Comparing methods with experiment: lattice constant a

Tm3Ni6Al2 (Im-3m). Calculations give 8.83 Å with PBE. In the lab it is 8.86 Å (Ce3Ni6Si2 type).

Ba2InReO6 (Fm-3m). Calculations give 8.203 Å with PBEsol, 8.245 Å with r2SCAN and 8.318 Å with PBE. Measurements give 8.258 Å.

ZrAu2 (I4/mmm). Calculations give 3.569 Å with PBE0, 3.595 Å with PBE, 3.517 Å with LDA, 3.576 Å with r2SCAN and 3.541 Å with PBEsol. In the lab it is 3.544 Å (MoSi2 type) and 3.53 Å (MoSi2 type).

brucite-type CdH2O2. Calculations give 3.553 Å with PBE+D3(BJ), 3.512 Å with r2SCAN+D3(BJ), 3.545 Å with rev-vdW-DF2 and 3.511 Å with r2SCAN+rVV10. Experiment gives 3.496 Å and 3.47 Å (brucite).